Calculated properties

We ran r2SCAN+rVV10 on MgPb$_{4}$Se$_{5}$ (space group C2/m) and found that its volume is 27 Å³ per atom.
We ran r2SCAN+rVV10 on Cs2(SH)(SeH) (space group P42/m) and found that its volume is 26 Å³ per atom.
We ran r2SCAN on Ba$_{2}$F$_{5}$LaS (space group P4/nmm) and found that its volume is 19 Å³ per atom.
We ran r2SCAN on GeSiY$_{2}$ (space group P2$_{1}$/m) and found that its volume is 22 Å³ per atom.
When Ir$_{2}$O$_{7}$Sr$_{3}$ (space group P2/c) is calculated with r2SCAN, the volume is 13 Å³ per atom.
We ran r2SCAN+rVV10 on arsenic trisulfide (As$_{2}$S$_{3}$) (space group I2$_{1}$3) and found that its volume is 42 Å³ per atom. When As2S3 (P21/c) is measured, the volume is 23.38 Å³/atom (diffraction).
We ran r2SCAN on O$_{20}$SbTi$_{6}$Zr$_{3}$ (space group P1) and found that its volume is 11 Å³ per atom.
We ran r2SCAN on CuInSi4P4 (space group P1) and found that its volume is 20 Å³ per atom.
When BiGe$_{3}$Th$_{4}$ (space group Cmcm) is calculated with r2SCAN+rVV10, the volume is 28 Å³ per atom.
When BO$_{3}$RbSr (space group P2$_{1}$3) is calculated with r2SCAN, the volume is 19 Å³ per atom.
When Ge$_{3}$Ir$_{3}$K$_{2}$ (space group Cmcm) is calculated with r2SCAN, the volume is 23 Å³ per atom.
We ran r2SCAN+rVV10 on Se$_{27}$Zn$_{26}$Zr (space group F$\bar{4}$3m) and found that its volume is 23 Å³ per atom.
We ran r2SCAN+rVV10 on C$_{14}$O$_{3}$Sr$_{3}$ (space group P$\bar{6}$) and found that its volume is 12 Å³ per atom.
We ran r2SCAN+rVV10 on silver aluminum telluride (AgAlTe$_{2}$) (space group Ibam) (spin-unpolarized) and found that its volume is 29 Å³ per atom. In the lab, AgAlTe2 (I-42d) shows a volume of 29.31 Å³/atom (diffraction).
When Ag$_{3}$InK$_{2}$ (space group Pmma) is calculated with r2SCAN, the volume is 28 Å³ per atom.
We ran r2SCAN on Cs$_{2}$Pt$_{3}$ (space group R$\bar{3}$m) and found that its volume is 34 Å³ per atom.
We ran r2SCAN+U on Cu$_{3}$Ge$_{2}$Nb$_{2}$O$_{12}$ (space group C2/m) and found that its volume is 10 Å³ per atom.
When beryllium aluminate (BeAl$_{2}$O$_{4}$) (space group Imma) is calculated with r2SCAN, the volume is 8 Å³ per atom. Measurements on BeAl2O4 (Pnma) find a volume of 8.14 Å³/atom (diffraction).
We ran r2SCAN on NiPdSi$_{2}$ (space group P2$_{1}$/m) and found that its volume is 13 Å³ per atom.
We ran r2SCAN on CuPt$_{5}$ (space group Cmmm) and found that its volume is 15 Å³ per atom.
We ran r2SCAN+rVV10 on BaO$_{4}$Ra (space group C2/m) and found that its volume is 17 Å³ per atom.
When B$_{8}$Ga$_{2}$In$_{2}$Ti$_{7}$ (space group Pmn2$_{1}$) is calculated with PBEsol, the volume is 12 Å³ per atom.
When In$_{2}$Se$_{2}$Te (space group R3m) is calculated with r2SCAN, the volume is 31 Å³ per atom.
When CoSn-type iron monostannide is calculated with r2SCAN, the volume is 18 Å³ per atom. As measured, it has a volume of 18.15 Å³/atom (diffraction).
When barium bismuthate (BaBiO$_{3}$) (space group P$\bar{1}$) is calculated with PBEsol, the volume is 18 Å³ per atom. Experimentally, BaBiO3 (C2/m) has a volume of 16.51 Å³/atom (diffraction).
When Ba5Ga2 (space group Ibam) is calculated with r2SCAN+rVV10, the volume is 40 Å³ per atom.
When B$_{6}$CNi$_{20}$Ti$_{3}$ (space group Imm2) (spin-unpolarized) is calculated with r2SCAN, the volume is 10 Å³ per atom.
When Sc4S4Br (space group I4/m) is calculated with r2SCAN, the volume is 20 Å³ per atom.
When half-Heusler AsHfRh is calculated with r2SCAN, the volume is 18 Å³ per atom.
We ran r2SCAN on CoLaSi$_{3}$ (space group C2/m) and found that its volume is 17 Å³ per atom.
We ran PBEsol on titanium aluminide (TiAl) (space group C2/m) and found that its volume is 16 Å³ per atom.
We ran r2SCAN on BaLa2O4 (space group Fd-3m) and found that its volume is 21 Å³ per atom.